DFT results

Mg3Ni2Sc2 (Cmmm, #65)
functional: r2SCAN
volume per atom: 19.1 Å³/atom

MgY2Zn2 (Cmmm, #65)
functional: r2SCAN
volume per atom: 23.2 Å³/atom

Au3Ba2Ga4In (P-4m2, #115)
functional: r2SCAN
volume per atom: 23.4 Å³/atom

AlPdRh2Zn2Zr3 (Amm2, #38)
functional: r2SCAN
volume per atom: 17.0 Å³/atom

Au3Ba2BiIn4 (P-4m2, #115)
functional: r2SCAN
volume per atom: 27.8 Å³/atom

In2NiSr2 (C2/m, #12)
functional: r2SCAN
volume per atom: 28.7 Å³/atom

LaNaP2Se6 (P-1, #2)
functional: r2SCAN+rVV10
volume per atom: 26.3 Å³/atom

AgScZr2 (P4mm, #99)
functional: r2SCAN
volume per atom: 21.9 Å³/atom

FeZn8 (Immm, #71)
functional: r2SCAN
volume per atom: 13.9 Å³/atom

LiClF (P-1)
functional: r2SCAN+rVV10
volume per atom: 16.3 Å³/atom

BrHoI2 (C2/m, #12)
functional: r2SCAN+rVV10
volume per atom: 39.9 Å³/atom

CeLaN4Th2 (P2/m, #10)
functional: r2SCAN
volume per atom: 17.6 Å³/atom

C20H12F6O4 (P-1, #2)
functional: r2SCAN+rVV10
volume per atom: 9.8 Å³/atom
experiment: volume = 10.50 Å³/atom (203 K, diffraction)

FeN3PuSr (P2_1/m, #11)
functional: r2SCAN
volume per atom: 16.0 Å³/atom

Ba3Ga4Pd2 (P-6m2, #187)
functional: r2SCAN
volume per atom: 28.0 Å³/atom

YMoN3 (Ama2)
functional: r2SCAN
volume per atom: 14.6 Å³/atom

GeI6Mn2 (P-31m, #162)
functional: r2SCAN+U+rVV10
volume per atom: 34.5 Å³/atom

C9H8Br2O3 (P21)
functional: r2SCAN+rVV10
volume per atom: 10.8 Å³/atom
experiment: volume = 11.20 Å³/atom (100 K, diffraction)

Nb3Al2N (P4132)
functional: r2SCAN
volume per atom: 14.5 Å³/atom

B2PuRu3 (P6/mmm, #191)
functional: r2SCAN
volume per atom: 13.1 Å³/atom

Y3Pd2Ga3Ge (P-62m)
functional: r2SCAN
volume per atom: 20.0 Å³/atom

CaAu2GeS4 (I222)
functional: r2SCAN+rVV10
volume per atom: 23.0 Å³/atom

B4Co5Y2 (Fmmm, #69)
functional: r2SCAN
volume per atom: 11.2 Å³/atom

CsGaVF6 (P312)
functional: r2SCAN+U
volume per atom: 18.1 Å³/atom